Calculated properties

PET-MAD-S 1.6 (machine-learned potential) gives LaTaO4 (Cmc21) (-1.5% biaxial strain in the (100) plane) (remark: without LO-TO splitting) a top optical phonon of 817 cm⁻¹. When unstrained LaTaO4 (P21/c) is measured, the highest zone-centre phonon is 832 cm⁻¹ (polycrystal, 97.5% dense, infrared reflectivity fit).
HSE06 predicts that A15 V3Pt (Pm-3n, #223) (+2.4% biaxial strain in the (001) plane) (remark: without LO-TO splitting) has a top optical phonon of 293 cm⁻¹.
PBEsol gives InGaSbN (P4/nmm) (remark: without LO-TO splitting) a top optical phonon of 531 cm⁻¹.
r2SCAN gives epsilon1-copper germanide (Pmmn, #59) (+2% biaxial strain in the (010) plane) (remark: without LO-TO splitting) a top optical phonon of 222 cm⁻¹.
PBEsol predicts that La1 N6 Sc5 (P-3m1, #164) (remark: without LO-TO splitting) has a top optical phonon of 612 cm⁻¹.
HISS predicts that Sb1 Sc1 Se1 (I4/mmm, #139) (remark: without LO-TO splitting) has a top optical phonon of 236 cm⁻¹.
HSE06 gives Ba1 Fe2 O6 Sr1 (Fm-3m, #225) (remark: without LO-TO splitting) a top optical phonon of 484 cm⁻¹.
PBEsol predicts that Cs4AuBr3 (Cmmm) (remark: without LO-TO splitting) has a top optical phonon of 81 cm⁻¹.
PET-OMAD-S (machine-learned potential) gives Li1 Mg1 Rb1 Te2 (I-4m2, #119) (remark: without LO-TO splitting) a top optical phonon of 317 cm⁻¹.
PET-OMAD-S (machine-learned potential) gives Al3 Rh4 Ti1 (P4/mmm, #123) (remark: without LO-TO splitting) a top optical phonon of 382 cm⁻¹.
rVV10 gives S2 Se3 Sn3 Te1 (P3m1, #156) (on the lattice of Pt3TeS2Se3) (remark: without LO-TO splitting) a top optical phonon of 294 cm⁻¹.
HSE06+D3(BJ) predicts that As2 O1 Se2 (C2/m, #12) (remark: without LO-TO splitting) has a top optical phonon of 665 cm⁻¹.
r2SCAN predicts that zinc-blende GaSb (F-43m) (remark: without LO-TO splitting) has a top optical phonon of 223 cm⁻¹. Experiment gives it a highest zone-centre phonon of 226 cm⁻¹ (by Raman scattering, on a bulk sample).
PBEsol gives Rh2 Sc1 Si2 (I4/mmm, #139) (remark: without LO-TO splitting) a top optical phonon of 523 cm⁻¹.
PET-OMat-S (machine-learned potential) gives Mo1 Ta3 W2 (P4/mmm, #123) (remark: without LO-TO splitting) a top optical phonon of 219 cm⁻¹.
r2SCAN gives LiYCu4 (F-43m) (remark: without LO-TO splitting) a top optical phonon of 323 cm⁻¹.
SevenNet-l3i5 (machine-learned potential) gives In4AlN5 (Imm2) (+1.2% uniaxial strain along [010]) (remark: without LO-TO splitting) a top optical phonon of 652 cm⁻¹.
MACE-MPA-0+D3(BJ) (machine-learned potential) predicts that H3 I3 S3 Ti1 Zr2 (Cm, #8) (remark: without LO-TO splitting) has a top optical phonon of 1067 cm⁻¹.
r2SCAN predicts that double perovskite MgLa2GeO6 (at 15 GPa) (remark: without LO-TO splitting) has a top optical phonon of 813 cm⁻¹.
HSE06 predicts that lead telluride (PbTe) (P6_3/mmc, #194) (-0.8% uniaxial strain along [11-20]) (remark: without LO-TO splitting) has a top optical phonon of 108 cm⁻¹. In experiments on unstrained PbTe (rocksalt, Fm-3m), the highest zone-centre phonon is 25.81 cm⁻¹ (single crystal, 100 K, inelastic neutron scattering).
SevenNet-0 (machine-learned potential) gives Mg3 Se2 Te3 Zn2 (Imm2, #44) (on the lattice of Cd3Zn2Se2Te3) (remark: without LO-TO splitting) a top optical phonon of 273 cm⁻¹.
PBEsol gives Cd2 Mg1 Se2 Te1 (Cmc2_1, #36) (remark: without LO-TO splitting) a top optical phonon of 281 cm⁻¹.
PBEsol gives Co1 Mo1 Nb2 (P4/mmm, #123) (remark: without LO-TO splitting) a top optical phonon of 242 cm⁻¹.
r2SCAN gives Ir2MnAl (P4/mmm) (remark: without LO-TO splitting) a top optical phonon of 374 cm⁻¹.
CHGNet 0.3.0 (machine-learned potential) predicts that Pb2 Se1 Te1 (R-3m, #166) (+3% biaxial strain in the (0001) plane) (remark: without LO-TO splitting) has a top optical phonon of 103 cm⁻¹.
r2SCAN predicts that Ta3AlC2 (P63/mmc) (+0.5% uniaxial strain along [0001]) (remark: without LO-TO splitting) has a top optical phonon of 696 cm⁻¹.
MEAM (force field) gives D022 VPt3 (I4/mmm, #139) (+1% biaxial strain in the (100) plane) (remark: without LO-TO splitting) a top optical phonon of 246 cm⁻¹.
HSE03 predicts that As1 O6 Pb1 Pt1 (P312, #149) (remark: without LO-TO splitting) has a top optical phonon of 666 cm⁻¹.
PBEsol gives Al1 Hf5 (Cmmm, #65) (remark: without LO-TO splitting) a top optical phonon of 252 cm⁻¹.
PET-MAD-S 1.6 (machine-learned potential) gives LaAg2Al2 (I4/mmm) (remark: doubtful: it relaxed to a cell whose proportions differ from the given one's by over 8%; without LO-TO splitting) a top optical phonon of 335 cm⁻¹.
MACE-MPA-0 (machine-learned potential) predicts that Cd2 Hg2 S1 Te3 (R3m, #160) (remark: without LO-TO splitting) has a top optical phonon of 234 cm⁻¹.
EAM (force field) predicts that TiTaCu (P4/nmm) (at 6 GPa) (remark: without LO-TO splitting) has a top optical phonon of 270 cm⁻¹.